formula  symmetry  case  method  remark  result  experiment
Sr2SnI6  C2/m  +3% biaxial (001) strain at constant perpendicular cell length  PET-OMat-S+D3(BJ) (machine-learned potential)  without LO-TO splitting  highest zone-center phonon 136 cm⁻¹  -
ZnLaSn  P4/nmm  constrained to the MgLaSn lattice  rSCAN  -  density of states within about 0.2 eV of the Fermi level 0.741 states/eV per atom  -
SrSnS2  R-3m  -  GGA-PBEsol  -  electron effective mass 0.26 electron masses  -
La3YS6  P3m1  -1% biaxial strain in the (11-20) plane  GGA-PBEsol  -  volume 24.6 Å³ per atom  -
LaZr3  P-6m2  -  HSE06  -  bulk modulus 68 GPa  -
Al4NPAs2  Pm  -  r²SCAN  -  volume 18.5 Å³ per atom  -
ScGe  P21/m  -  SevenNet-0 (machine-learned potential)  -  volume 19.4 Å³ per atom  -
NaCl-type indium phosphide  -  -  optB86b-vdW  without LO-TO splitting  highest zone-center phonon 164 cm⁻¹  InP (zincblende, F-43m): highest zone-centre phonon 308.2 cm⁻¹ (4.2 K, quoted from earlier work)
CaCdZnS3  Cm  -  PET-OMAD-S (machine-learned potential)  -  shear modulus (Hill average) 11.11 GPa; Young's modulus (Hill average) 31.28 GPa; Poisson's ratio (Hill average) 0.407; longitudinal speed of sound in a polycrystal 4.457 km/s; transverse speed of sound in a polycrystal 1.763 km/s; elastic Debye temperature 205.3 K  -
cubic zinc peroxide  -  +1% biaxial (110) strain at constant perpendicular cell length  HSE06  -  calculated band gap 4.38 eV  ZnO2 (Pa-3): band gap 4.5 eV (nanostructure, optical measurement)
zinc-blende boron arsenide  -  [110]–[001] shear strain: +1.8%  M05-2X  -  calculated band gap 3.85 eV  unstrained BAs (zincblende, F-43m): band gap 1.82 eV
Cs2SrF4  I4/mmm  biaxially strained by +1% in the (001) plane  GGA-PBEsol  -  energy relative to the unstrained cell 0.995 meV/atom; mean in-plane stress, positive in tension 0.664 GPa  -
As2SSe2  R-3m  biaxially strained by -1.5% in the (0001) plane  LDA  -  energy relative to the unstrained cell 4.214 meV/atom; mean in-plane stress, positive in tension -2.211 GPa  -
Mg5SSe4  I4/mmm  +0.75% biaxial strain in the (001) plane  BEEF-vdW  -  energy relative to the unstrained cell 0.894 meV/atom; mean in-plane stress, positive in tension 0.931 GPa  -
MgZn2SeTe2  P3m1  -  PET-OMAD-S (machine-learned potential)  -  lowest optical phonon at the zone centre (negative if imaginary) 36.02 cm⁻¹; mean lattice thermal conductivity at 300 K 6.217 W/(m K); lattice thermal conductivity across the c axis at 300 K 6.203 W/(m K); lattice thermal conductivity along the c axis at 300 K 6.245 W/(m K); mean lattice thermal conductivity at 300 K with a single isotope of each element 6.407 W/(m K)  -
zirconium monosulfide  P4/nmm  +1.6% biaxial (110) strain at constant perpendicular cell length  TM  -  density of states within about 0.2 eV of the Fermi level 0.699 states/eV per atom; energy relative to the unstrained cell 8.946 meV/atom; mean in-plane stress, positive in tension 4.764 GPa  -
EuMn2P2  P-3m1  -  GGA-PBEsol  -  formation energy -0.81 eV per atom  -
rutile ruthenium dioxide  -  -  r²SCAN  without LO-TO splitting  highest zone-center phonon 711 cm⁻¹  highest zone-centre phonon 716 cm⁻¹ (rutile, single crystal, B2g, highest of Raman-active modes only, Raman scattering)
ScBi2O4Br  P4/mmm  -  GGA-PBEsol  -  hole mass (harmonic mean over directions) 0.774 m_e; shear modulus (Hill average) 42.55 GPa; Young's modulus (Hill average) 108.4 GPa; elastic constant C11 177.5 GPa; elastic constant C12 104.1 GPa  -
BaCa2Si6  R-3  -  LDA  -  formation energy -0.42 eV per atom  -
Sc3Tl2InSe6  C2/m  -  GGA-PBEsol  -  formation energy -1.23 eV per atom  -
Na4RaP2  R-3m  -  HSE06  -  volume 26.2 Å³ per atom  -
La6CoO12  R-3  -  GGA-PBEsol  -  lowest optical phonon at the zone centre (negative if imaginary) 50.59 cm⁻¹  -
LuMo5  P4/mmm  -  r²SCAN  doubtful  lowest optical phonon at the zone centre (negative if imaginary) 66.62 cm⁻¹  -